Formula & Space group & System & Functional & Remark & Result & experiment \\
\hline
A15 Nb3Ge & Pm-3n & Ga substituting for Ge, 12.5% Ga & PBEsol & - & average DOS within approximately ±0.4 eV of the Fermi level 1.101 states/eV per atom & - \\
Li2Al2SiGe3O12 & P1 & - & rigid-ion Morse (force field) & - & bulk modulus B 113 GPa & - \\
ZnGeN2 & R3m, no. 160 & (11-20) surface, 4.8-Å-thick slab & PBEsol & - & valence band maximum below the vacuum level 5.66 eV & - \\
PtNi2 & I4/mmm, no. 139 & (100) surface, 6.6-Å-thick slab & PET-OMat-S (machine-learned potential) & doubtful: the cell's symmetry or starting geometry may have kept it from a lower structure & surface energy per unit area 2.21 J m-2 & - \\
Hg & P6/mmm, no. 191 & neutral single vacancy (V_Hg) (14-fold site), 27-atom supercell & PBE & - & average outward movement of the atoms coordinating the defect site -0.034 Å; largest displacement magnitude among host-lattice atoms 0.148 Å & - \\
ordered HgTe0.75Se0.25 & P-43m, no. 215 & - & rSCAN & doubtful: it includes the strain energy of another functional's geometry & enthalpy of formation -0.20 eV per atom & - \\
monoclinic ZrO2 & - & - & PBEsol & - & mean atomic volume 11.6 Å³ per atom & volume = 11.88 Å³/atom (diffraction) \\
BiTeCl & P63mc, no. 186 & antimony incorporated on the tellurium sublattice (Sb_Te), doped with 12.5% antimony, biaxially strained by +4.5% in the ordered crystal's own (0001) plane & PBE+D3(BJ) & doubtful & net spin magnetic moment per cell 0.228 μB; max. atomic spin moment ms 0.072 μB & - \\
LaYO2I2 & Imma & - & r2SCAN+D3(BJ) & - & mean atomic volume 25.2 Å³ per atom & - \\
ordered CdSe0.5Te0.5 & R3m, no. 160 & neutral tellurium-site vacancy (V_Te), -1.2% equibiaxial strain in (0001) ∥ cubic {111}, supercell size: 28 atoms & PBE+D3 & - & calculated largest energy gap near the Fermi level 0.901 eV; calculated gap between the highest occupied and lowest unoccupied levels 0.901 eV & - \\
β-Mg2Si & - & neutral silicon self-interstitial (Si_i), 24-atom host supercell, Si-rich regime & PET-OMat-S (machine-learned potential) & - & ΔEf 1.94 eV & - \\
TeSe2 & P1 & - & PBEsol & - & mean atomic volume 26.0 Å³ per atom & - \\